First-principles data

orthorhombic La2Ag4ZnIn3 in Amm2, shear strain of +4.5% between the [100] and [010] directions by HSE06 -> strain-induced change in total energy 5.576 meV atom⁻¹, shear stress σs 1.539 GPa
RbK2ScCl6 in R-3 by r²SCAN (remark: doubtful) -> average electron effective mass 6.11 mₑ
tetragonal AcZn2VN4 in I-42m, +2% [001] uniaxial strain, lateral dimensions fixed by GGA-PBEsol -> strain-induced change in total energy 2.262 meV atom⁻¹, uniaxial tensile stress (negative in compression) 2.711 GPa
cubic Ti2C by r²SCAN -> electron-phonon resistivity at 300 K 27.6 uOhm cm
triclinic RbMgAsBrCl5 in P1 by PET-OMat-S (machine-learned potential) -> K0 15 GPa
triclinic AlSeCl7 in P1, P = 8 GPa by MACE-MPA-0+D3(BJ) (machine-learned potential) (remark: without LO-TO splitting) -> top zone-centre optical mode 563 cm⁻¹
wurtzite CdSe, -1% strain applied along the [1-100] axis by HSE06 -> computed min. direct gap 1.532 eV; vs observed: unstrained CdSe (P63mc): band gap = 1.74 eV (300 K)
tetragonal BeSeO4 in I-4 by r²SCAN -> formation energy per atom -1.45 eV/atom; vs observed: BeSeO4 (phase not stated): formation enthalpy = -884.6 kJ/mol (single crystal, 298.15 K, solution calorimetry)
Al5Ga in Cmmm, on the lattice of Al5Si by GGA-PBEsol -> DOS within ~0.2 eV of EF 0.383 states/eV per atom
Mo2CoB2 in Immm by r²SCAN -> DOS within ~0.2 eV of EF 0.520 states/eV per atom
monoclinic Sn5GeSi3C in Cm by PET-OMat-S (machine-learned potential) -> lowest optical phonon frequency at Γ (imaginary shown as negative) 48.59 cm⁻¹
rhombohedral MgZn4S4Se in R3m, (0001) plane strained biaxially by +1% by r²SCAN -> cell parameter a 3.924 angstrom, c lattice constant 47.44 angstrom, crystal density 3.883 g/cc, average nearest-neighbor distance 2.364 angstrom, minimum first-shell distance around Zn 2.336 angstrom, maximum first-shell bond length around zinc 2.452 angstrom
tetragonal Cs2GaF5 in P4/mmm by HISS (remark: without LO-TO splitting) -> top zone-centre optical mode 525 cm⁻¹
rhombohedral LiBeP in R-3m by PET-OMAD-S+D3(BJ) (machine-learned potential) (remark: without LO-TO splitting) -> top zone-centre optical mode 561 cm⁻¹
monoclinic Sn5S2Te3 in Cm by vdW-DF2 (remark: doubtful: it relaxed to a cell whose proportions differ from the given one's by over 8%) -> computed min. direct gap 0.720 eV
monoclinic In6Bi3Pt in Cm by PET-OMat-S (machine-learned potential) (remark: doubtful: it relaxed to a cell whose proportions differ from the given one's by over 8%) -> volume 30.7 Å³/atom
tetragonal BaVO2H in P4/mmm by RPA@r2SCAN -> formation energy per atom -2.11 eV/atom
cubic EuPo in Fm-3m by GGA-PBEsol -> cell parameter a 6.565 angstrom, crystal density 8.475 g/cc, average nearest-neighbor distance 3.282 angstrom, average bond length from Eu to its 6 closest atoms 3.282 angstrom; vs observed: a = 6.72 Å
monoclinic Zn4STe3 in Cm by r²SCAN (remark: without LO-TO splitting) -> top zone-centre optical mode 289 cm⁻¹
trigonal In6P4AsSb in P3m1 by HISS -> computed band gap 0.46 eV
Ag2RhO2F in P-3m1 by HSE06 -> average electron effective mass 0.55 mₑ
eta-Ti3N2 by GGA-PBEsol -> DOS within ~0.2 eV of EF 0.692 states/eV per atom, arithmetic mean of the Voigt and Reuss shear moduli 50.69 GPa, Hill-averaged Young's modulus 140.8 GPa, C11 409.4 GPa, C12 105.7 GPa, C13 102.5 GPa
orthorhombic Zr3CoAu5Al3 in Imm2 by r²SCAN -> formation energy per atom -0.56 eV/atom
tetragonal Pt5Ag in P4/mmm by MACE-MPA-0 (machine-learned potential) (remark: without LO-TO splitting) -> top zone-centre optical mode 169 cm⁻¹
BaCu2Si in Pmmn, on the lattice of BaNi2Si by r2SCAN+rVV10 -> DOS within ~0.2 eV of EF 0.341 states/eV per atom
tetragonal InPS4 in I-4 by GGA-PBEsol -> volume 23.8 Å³/atom; vs observed: volume = 23.87 Å³/atom (diffraction)
tetragonal V3Ni2 in I4/mmm by MEAM (force field) (remark: without LO-TO splitting) -> top zone-centre optical mode 392 cm⁻¹
CaYIr2Ga in Imm2, +3% shear strain between [001] and [100] by PET-MAD-S 1.6 (machine-learned potential) -> lowest optical phonon frequency at Γ (imaginary shown as negative) 84.51 cm⁻¹
8H-SiC in P6_3mc, (0001) plane strained biaxially by +1% by HSE12s -> computed min. direct gap 3.902 eV; vs observed: unstrained SiC (cubic, F-43m): smallest direct gap = 6.0 eV (300 K)
orthorhombic BaZnO2 in Cmcm by r²SCAN -> computed band gap 2.82 eV
tetragonal Hf2LiIn in P4/mmm by GGA-PBEsol -> lowest optical phonon frequency at Γ (imaginary shown as negative) 91.75 cm⁻¹, ρph(300 K) in the ab plane 34.20 uOhm cm, e-ph resistivity at 300 K (I ∥ c) 30.75 uOhm cm, electron-phonon interaction constant lambda 0.210, electron mean free path (EMFP) at 300 K 7.999 nm
monoclinic Mg2Cd4SeSTe4 in Cm by GGA-PBEsol -> volume 30.9 Å³/atom